DFT results

* L12 HfPt3 in Pm-3m: PBEsol volume 15.8 Å³ per atom [expt.: HfPt3 (P63/mmc): volume 15.83 Å³/atom (diffraction)]
* LaPdP in #109: BEEF-vdW volume 21.6 Å³ per atom
* Ca2La2AlGa3Si4 in #8: HSE06 volume 22.2 Å³ per atom
* MgCdGe2As4 in #82, uniaxial [100] strain of +2%: PET-OMat-S (machine-learned potential) volume 26.1 Å³ per atom